DFT results

We ran r2SCAN+SOC on NbW2MoTe8 (space group P3m1) and found that its mean density of states in a window of roughly ±0.4 eV centred on E_F is 0.284 states/eV per atom.

When the neutral V_Se defect in Cr5Te6Se2 (space group C2/m, #12) (26-atom supercell) is calculated with PBEsol, the mean density of states in a window of roughly ±0.4 eV centred on E_F is 0.434 states/eV per atom, the spin polarization P close to the Fermi level is 68.87 %, the total spin magnetic moment of the cell is 30.04 μB and the largest local magnetic moment (spin contribution) is 3.179 μB.

When SrMg2Rh2 (space group I4/mmm, #139) is calculated with LDA, the mean density of states in a window of roughly ±0.4 eV centred on E_F is 0.582 states/eV per atom.

When Ru2NiCu (space group P2/m) is calculated with WC, the mean density of states in a window of roughly ±0.4 eV centred on E_F is 1.287 states/eV per atom.

When CsCoCl3 (space group P63/mmc, #194) is calculated with PBEsol, the mean density of states in a window of roughly ±0.4 eV centred on E_F is 0.676 states/eV per atom, the spin polarization P close to the Fermi level is -80.52 % and the largest local magnetic moment (spin contribution) is 2.434 μB. In experiments on CsCoCl3 (P63/mmc), the ordered moment is 3.11 μB (single crystal, for Co, neutron diffraction).

When MoN (space group P63/mmc, #194) is calculated with MS-PBEl, the mean density of states in a window of roughly ±0.4 eV centred on E_F is 0.384 states/eV per atom.

When the Se_Sb defect in ordered Ga0.5Al0.5Sb (space group C222, #21) (1 out of 16) is calculated with PBEsol, the mean density of states in a window of roughly ±0.4 eV centred on E_F is 0.383 states/eV per atom.

We ran LDA on ordered Mn3Al9.5Ga0.5 (space group Cm, #8) and found that its mean density of states in a window of roughly ±0.4 eV centred on E_F is 0.536 states/eV per atom, its spin polarization P close to the Fermi level is -2.33 % and its largest local magnetic moment (spin contribution) is 1.579 μB.

We ran r2SCAN+D4+SOC on the neutral H_i defect in Au8Ag3In2 (space group Cmmm, #65) (26-atom supercell) and found that its mean density of states in a window of roughly ±0.4 eV centred on E_F is 0.289 states/eV per atom.

We ran WC on the Mo_V defect in VSiSb (space group P4/nmm, #129) (1 out of 8) and found that its mean density of states in a window of roughly ±0.4 eV centred on E_F is 0.329 states/eV per atom.

When Ba5Ag2Sn (space group Fmmm, #69) is calculated with HSE12s, the mean density of states in a window of roughly ±0.4 eV centred on E_F is 0.817 states/eV per atom.

When a neutral Si vacancy (site 2 of 5) in SnSi5C4Ge2 (space group Pm) (24-atom cell) is calculated with mBEEF (remark: doubtful), the mean density of states in a window of roughly ±0.4 eV centred on E_F is 0.121 states/eV per atom.

When HfNi6Si4 (space group P-6m2, #187) is calculated with rMS-RPBEl (remark: doubtful: the average over energy may be far from the value at the Fermi level itself, and can even change the other way), the mean density of states in a window of roughly ±0.4 eV centred on E_F is 0.468 states/eV per atom.

When Cr2Rh (space group Fd-3m, #227) is calculated with r2SCAN-L, the mean density of states in a window of roughly ±0.4 eV centred on E_F is 0.884 states/eV per atom.

When the Sn_Hf defect in HfB2 (space group P-3m1, #164) (1 out of 18) is calculated with HSE06, the mean density of states in a window of roughly ±0.4 eV centred on E_F is 0.098 states/eV per atom.

When Rh2CoRu5Ni4 (space group Cm, #8) is calculated with HSEsol, the mean density of states in a window of roughly ±0.4 eV centred on E_F is 0.520 states/eV per atom, the spin polarization P close to the Fermi level is 4.86 % and the largest local magnetic moment (spin contribution) is 2.195 μB.

We ran HSE06 on Ti2Ru6B (space group Fm-3m, #225) and found that its mean density of states in a window of roughly ±0.4 eV centred on E_F is 0.749 states/eV per atom.

When a neutral Zn vacancy (site 1 of 4) in Hf3CuZn8 (space group Cm) (36-atom cell) is calculated with BEEF-vdW, the mean density of states in a window of roughly ±0.4 eV centred on E_F is 0.608 states/eV per atom.

When the Co_Pt defect in PtAg3 (space group Pm-3m, #221) (1 out of 8) is calculated with HSE06, the mean density of states in a window of roughly ±0.4 eV centred on E_F is 0.216 states/eV per atom, the spin polarization P close to the Fermi level is -2.05 %, the total spin magnetic moment of the cell is 1.956 μB and the largest local magnetic moment (spin contribution) is 2.058 μB.

We ran HSE06 on the Nb_W defect (site 1 of 2) in ordered W0.8Mo0.2C (space group P-6m2, #187) (1 out of 16) and found that its mean density of states in a window of roughly ±0.4 eV centred on E_F is 0.144 states/eV per atom.

When Sc6PtSe2 (space group P-62m, #189) is calculated with HSE06, the mean density of states in a window of roughly ±0.4 eV centred on E_F is 0.745 states/eV per atom.

When the neutral V_Rh defect in Ti4RhPd (space group P4/mmm, #123) (54-atom supercell) is calculated with r²SCAN, the mean density of states in a window of roughly ±0.4 eV centred on E_F is 0.684 states/eV per atom.

We ran AM05 on the O_C defect in HfZr2CN2 (space group I4/mmm, #139) (1 out of 5) and found that its mean density of states in a window of roughly ±0.4 eV centred on E_F is 0.300 states/eV per atom.

When Mn4C (space group Pm-3m, #221) is calculated with PBEsol (remark: doubtful), the mean density of states in a window of roughly ±0.4 eV centred on E_F is 0.874 states/eV per atom and the spin polarization P close to the Fermi level is 44.70 %.